{"formula": "gamma-TiAl", "sg": "P4/mmm", "xc": "RPBE", "net moment [μB/atom]": 0.00}
{"formula": "MnGeO₃", "sg": "Pbca", "xc": "r2SCANh", "remark": "in its own antiferromagnetic order", "net moment [μB/atom]": 0.00}
{"formula": "FeSi-type CoSi", "xc": "PBE+D3", "net moment [μB/atom]": 0.00}
{"formula": "spinel ZnCr2S4", "sg": "Fd-3m", "measured": "saturation moment per atom = 0.8571 μB (single crystal, in a saturating field, 1.5 K, pulsed-field magnetisation)", "xc": "vdW-DF-cx", "remark": "in its own antiferromagnetic order", "net moment [μB/atom]": 0.00}
{"formula": "CoF2", "sg": "P42/mnm", "xc": "optB86b-vdW", "remark": "in its own antiferromagnetic order", "net moment [μB/atom]": 0.00}
{"formula": "VCl₃", "sg": "R-3", "xc": "vdW-DF-cx", "net moment [μB/atom]": 0.50}
{"formula": "tetragonal FeTe", "sg": "P4/nmm", "xc": "RPBE", "remark": "in its own antiferromagnetic order", "net moment [μB/atom]": 0.00}
{"formula": "Nb₅Ge₃", "sg": "I4/mcm", "xc": "BLYP", "net moment [μB/atom]": 0.00}
{"formula": "Heusler Co₂TiSn", "sg": "Fm-3m", "measured": "saturation moment per atom = 0.4925 μB (L2_1 Heusler, 5 K, SQUID magnetometry)", "xc": "BLYP", "net moment [μB/atom]": 0.50}
{"formula": "orthorhombic LaFeO₃", "sg": "Pnma", "measured": "saturation moment per atom = 0.0088 μB (orthorhombic perovskite, single crystal, in a saturating field, weak ferromagnetic moment of canted antiferromagnet)", "xc": "PBE+D3", "remark": "in its own antiferromagnetic order", "net moment [μB/atom]": 0.00}
{"formula": "hauerite (MnS₂)", "sg": "Pa-3", "xc": "revTPSS", "remark": "in its own antiferromagnetic order", "net moment [μB/atom]": 0.00}
{"formula": "Cu₄O₃", "sg": "I4₁/amd", "xc": "r2SCAN+D3", "remark": "in its own antiferromagnetic order", "net moment [μB/atom]": 0.00}
{"formula": "1T-VSe₂", "sg": "P-3m1", "xc": "GGA-PBEsol", "remark": "in its own antiferromagnetic order", "net moment [μB/atom]": 0.00}
{"formula": "RbCoF₃", "sg": "Pm-3m", "xc": "LDA", "remark": "in its own antiferromagnetic order", "net moment [μB/atom]": 0.00}
{"formula": "LiFePO₄", "sg": "Pnma", "measured": "saturation moment per atom = 0.6286 μB (orthorhombic olivine, single crystal, in a saturating field, 5 K, pulsed-field magnetization)", "xc": "LAK", "remark": "in its own antiferromagnetic order", "net moment [μB/atom]": 0.00}
{"formula": "CdCl2-type NiI₂", "sg": "R-3m", "xc": "OFR2", "remark": "in its own antiferromagnetic order", "net moment [μB/atom]": 0.00}